First-principles data

According to DFT (PBE), MgCuSSe (P3m1) has a heat of formation of -0.7 eV atom⁻¹.
At the PET-OMAD-S (machine-learned potential) level, Nb6AlP (Pm-3) shows a Voigt–Reuss–Hill shear modulus of 65.06 GPa, a Young's modulus (Voigt–Reuss–Hill average) of 171.2 GPa, a second-order elastic constant C$_{11}$ of 266.8 GPa, a second-order elastic constant C$_{12}$ of 98.73 GPa, a second-order elastic constant C$_{44}$ of 54.77 GPa and a Poisson's ratio ν$_{H}$ in the Hill approximation of 0.316.
According to LAK, CaSrSn$_{2}$O$_{6}$ (P4/mmm) has a calculated bandgap of 2.8 eV.
At the DFT (PBE) level, AlCu (P4/mmm) (+2% biaxial strain in the (110) plane) shows a strain perpendicular to the (110) plane of -1.120 %.
According to PBE+D3(BJ), GaAlP$_{2}$ (R3m) (remark: without LO-TO splitting) has a highest optical phonon frequency at Γ of 445 cm-1.
At the PBE+D3(BJ)+SOC level, an isolated sheet of InSe shows an electron affinity (EA) of 4.4 eV.
At the rVV10 level, InGaSSe (P$\bar{6}$m2) shows a heat of formation of -0.6 eV atom⁻¹.
At the DFT (PBE) level, cubic K$_{2}$PtI$_{6}$ shows a heat of formation of -0.9 eV atom⁻¹.
At the DFT (PBEsol) level, Ta$_{2}$MoCo$_{9}$ (R$\bar{3}$m) (+1.6% uniaxial strain along [0001], other dimensions held) shows a mean nearest-neighbour distance of 2.462 Å, a minimum first-shell distance around Mo of 2.532 Å and a longest Mo bond length in the first coordination shell of 2.549 Å.
According to DFT-LDA, Sc4AlN5 (R-3m) (+3.6% shear strain between [11-20] and [1-100]) (remark: doubtful: the gap is so narrow that the bands may be crossed or inverted) has a calculated E$_{g}$ (direct) of 1.061 eV.
According to PBEsol+SOC, TaWMo$_{2}$ (P2/m) (-2% biaxial strain in the (001) plane) has a DOS near E$_{F}$ (about ±0.2 eV) of 0.433 states/eV per atom and an average v$_{F}$ of 7.202 10⁵ m/s.
According to r²SCAN+rVV10, VFeP$_{2}$S$_{6}$ (C2) (+1% biaxial strain in the (001) plane) has a max. atomic spin moment m$_{s}$ of 3.304 μB.
According to DFT (PBE), HfZrO$_{4}$ (P$\bar{4}$m2) (at 6 GPa) has a volume strain ε$_{V}$ of -3.226 %.
At the DFT (PBE) level, CdZn$_{3}$O$_{4}$ (Pm) (+3% biaxial strain in the (001) plane, other dimensions held) shows a calculated E$_{g}$ (direct) of 0.243 eV. In experiments on CdZn3O4 (alloy, P63mc), the band gap is 2.46 eV (film, near-band-edge luminescence).
According to PET-OMAD-S+D3(BJ) (machine-learned potential), Pb$_{2}$AlNbO$_{6}$ (P4/mmm) (+1.5% biaxial strain in the (001) plane) has an E$_{strain}$ of 5.801 meV atom⁻¹ and an average in-plane normal stress (+ tensile, − compressive) of 5.042 GPa.
According to PBE+D3(BJ), hexagonal GaS (remark: doubtful) has a conduction-band effective mass of 0.58 m0.